Calculated properties

formula, space group, case, method, remark, result, expt.
Sc4Ag2AuAl, R-3m, -, DFT-HSE06, -, volume per atom 19.9 Å^3/atom, -
C8H2Cl4O4, C2/m, under an applied pressure of 1.5 GPa, r²SCAN+rVV10, -, hole eff. mass (directional harmonic avg.) 3.680 m_0, -
Sr3AsClBr2, P4/mmm, -, LC-ωPBE, -, calculated VBM–CBM gap 7.10 eV, -
WCo3Si5, I-4m2, -, DFT-PBEsol, -, lowest zone-centre optic mode frequency (negative when imaginary) 131.5 cm^-1, -
Cs2Hg2Se3, C2/m, -, HLE17, doubtful, hole eff. mass (directional harmonic avg.) 0.916 m_0, -
Li5HCl4, I4/mmm, -, AM05, -, volume per atom 15.9 Å^3/atom, -
ScNi2, Fd-3m, at 10 GPa, AM05, -, volume per atom 12.4 Å^3/atom, ScNi2 (Fd-3m) at ambient pressure: volume 13.72 Å³/atom (diffraction)
CdSnO2, Pmn2_1, -, SevenNet-0 (machine-learned potential), -, volume per atom 16.2 Å^3/atom, -